First-principles data

At the r2SCAN level, Hf2ZrNbN4 (Cmmm) shows an average volume per atom of 11 Å³ per atom.
According to PBEsol, SrTi2ZrO6 (P4/mmm) (at 8 GPa) has a DOS within ~0.2 eV of E_F of 0.455 states/eV per atom.
According to PBEsol, rhombohedral Ag5 Ge2 (#166) (-1% isotropic strain within the (10-10) plane) has a DOS within ~0.2 eV of E_F of 0.315 states/eV per atom, an energy difference ΔE with respect to the unstrained lattice of 0.683 meV atom⁻¹ and a half-trace of the in-plane stress tensor (compression negative) of -0.583 GPa.
According to PET-MAD-S 1.6 (machine-learned potential), hexagonal C2 Pb1 Si1 (#186) has a bulk elastic modulus of 134 GPa.
At the rVV10 level, GeAs2S2Te2 (R3m) (on the lattice of GeSb2S2Te2) shows a mean nearest-neighbour (NN) spacing of 2.787 Å and an average As-site bond length (6 nearest neighbors) of 2.957 Å.
At the PBEsol level, delta-Al3Ni2 (P-3m1) (remark: doubtful: it includes the strain energy of another functional's geometry) shows a formation energy of -0.6 eV atom⁻¹. Experimentally, it has a formation enthalpy of -0.5858 eV/atom (δ).
At the PBEsol level, zinc-blende carborundum (-1% isotropic strain within the (001) plane) (remark: without LO-TO splitting) shows a highest-frequency Γ mode without LO–TO splitting of 801 cm⁻¹. When unstrained SiC (3C (zinc blende), F-43m) is measured, the highest zone-centre phonon is 797.5 cm⁻¹ (292 K, FTIR reflectance).
At the LDA level, InGaPAs (Pmm2) (-0.75% biaxial strain in the (001) plane) shows an energy difference ΔE with respect to the unstrained lattice of 0.895 meV atom⁻¹ and a half-trace of the in-plane stress tensor (compression negative) of -0.813 GPa.
According to PBE, CdMg (P-6m2) (on the lattice of CdZn) has a mean nearest-neighbour (NN) spacing of 2.914 Å and an average Mg-site bond length (12 nearest neighbors) of 3.015 Å.
At the PBEsol level, cubic perovskite CaNbO₃ (#221) shows an average volume per atom of 13 Å³ per atom.
At the PBE level, Cu2InGaO4 (P-3m1) shows a calculated minimum direct energy gap of 0.965 eV.
According to SevenNet-0 (machine-learned potential), tetragonal Ca2 In1 O6 Ta1 (#123) has an average volume per atom of 14 Å³ per atom.
According to PBE, L12 LiAl₃ (under +4.5% shear between [001] and [110]) has a DOS within ~0.2 eV of E_F of 0.321 states/eV per atom, an average electron speed at the Fermi level of 11.64 10⁵ m/s, an energy difference ΔE with respect to the unstrained lattice of 4.071 meV atom⁻¹ and a shearing stress of 1.933 GPa.
At the r²SCAN+rVV10 level, TiMoS2Te2 (P-6m2) (-0.75% biaxial strain in the (0001) plane) shows a DOS within ~0.2 eV of E_F of 0.629 states/eV per atom, an electron spin polarization in an energy window around E_F of 37.06 % and a maximum local spin moment of 0.215 Bohr magnetons.
At the GLLB-SC level, FeSi-type osmium monosilicide shows a calculated minimum direct energy gap of 0.729 eV. Measurements on it find a band gap of 0.34 eV (cubic).
According to LDA, trigonal C1 N2 Ta1 Ti2 (#156) has a DOS within ~0.2 eV of E_F of 0.834 states/eV per atom and a maximum local spin moment of 0.002 Bohr magnetons.
According to PBE, tetragonal Ba1 O6 Pb1 Zr2 (#123) has a single-crystal elastic constant C33 of 293.9 GPa, a single-crystal elastic constant C44 of 69.99 GPa, a Voigt-Reuss-Hill Poisson ratio ν_VRH of 0.271, a polycrystalline longitudinal sound velocity of 6.160 km/s, a v_t (polycrystal) of 3.452 km/s and a θ_D from elastic constants of 464.9 K.
According to PBE0, wurtzite copper monochloride (#186) has a calculated minimum direct energy gap of 2.330 eV. When CuCl (zincblende, F-43m) is measured, the band gap is 3.4 eV.
At the r2SCAN level, monoclinic C4 Nb2 Ta1 Ti1 (#10) (+1.2% [010] uniaxial strain) shows a first-shell Ti bond distance (max.) of 2.213 Å and an average Poisson strain of -0.266 %.
At the MACE-MPA-0 (machine-learned potential) level, Zr3C2 (P63/mmc) shows an average volume per atom of 16 Å³ per atom.
According to PBEsol, TiWCr2C2 (P4mm) (+0.75% uniaxial strain along [110]) has a DOS within ~0.2 eV of E_F of 0.604 states/eV per atom, an energy difference ΔE with respect to the unstrained lattice of 0.987 meV atom⁻¹ and a uniaxial stress (tension positive) of 4.220 GPa.
According to HSE06@PBE, monoclinic Ga2 K1 Na1 O4 (#12) has a calculated bandgap of 4.7 eV.
At the PBEsol level, orthorhombic Nb1 O4 V1 (#65) (-1.6% isotropic strain within the (001) plane) shows an average volume per atom of 11 Å³ per atom.
At the r2SCAN level, hcp Re (P63/mmc) shows a lowest q = 0 optical phonon frequency ν_opt (minus sign if imaginary) of 21.20 cm⁻¹.
At the PET-OMAD-S (machine-learned potential) level, monoclinic C1 N5 Zr6 (#12) shows a lowest q = 0 optical phonon frequency ν_opt (minus sign if imaginary) of 162.1 cm⁻¹.
At the MACE-MPA-0 (machine-learned potential) level, tetragonal Co2 Ni1 Ru1 Si8 (#123) shows a lowest q = 0 optical phonon frequency ν_opt (minus sign if imaginary) of 102.2 cm⁻¹.
At the PBE level, rhombohedral As1 Br1 Mg2 (#166) (-1% isotropic strain within the (10-10) plane) shows an energy difference ΔE with respect to the unstrained lattice of 0.892 meV atom⁻¹ and a half-trace of the in-plane stress tensor (compression negative) of -0.644 GPa.
At the r2SCAN level, monoclinic Ge3 Si7 Sn2 (#8) (-1.5% [001] uniaxial strain) shows a first-shell Si bond distance (max.) of 2.527 Å and an average Poisson strain of 0.243 %.
According to rSCAN, monoclinic C1 N2 Nb3 (#12) (-2.25% isotropic strain within the (001) plane) has an average volume per atom of 11 Å³ per atom.
At the WC level, hexagonal Er1 Mg2 (#194) shows a calculated bandgap of 0.0 eV.
According to PBEsol, trigonal ordered In₀.₇₅Al₀.₂₅As (#156) has an average volume per atom of 27 Å³ per atom.
At the PBE level, Mg2CdZnO4 (R3m) (at 1.5 GPa) shows a (V − V_0)/V_0 of -0.998 %.